At the GGA-PBEsol level, tetragonal K2Ca2AsP (P-4m2, #115) (remark: without LO-TO splitting) shows a highest phonon wavenumber at q = 0 (without LO–TO splitting) of 208 1/cm.

At the HSE level, Nb6Cu3Ag (Amm2) (-2.25% biaxial strain in the (010) plane, other dimensions held) shows a computed Eg of 0.00 eV.

According to GGA-PBEsol, Ta3W6NbMo2 (Immm) has a mean atomic volume of 16.1 Å³/atom.

As measured, Sb (R-3m) has a volume of 30.21 Å³/atom (299 K, diffraction). At the HSE06+D3(BJ) level, rhombohedral Sb (R-3m) shows a mean atomic volume of 28.7 Å³/atom.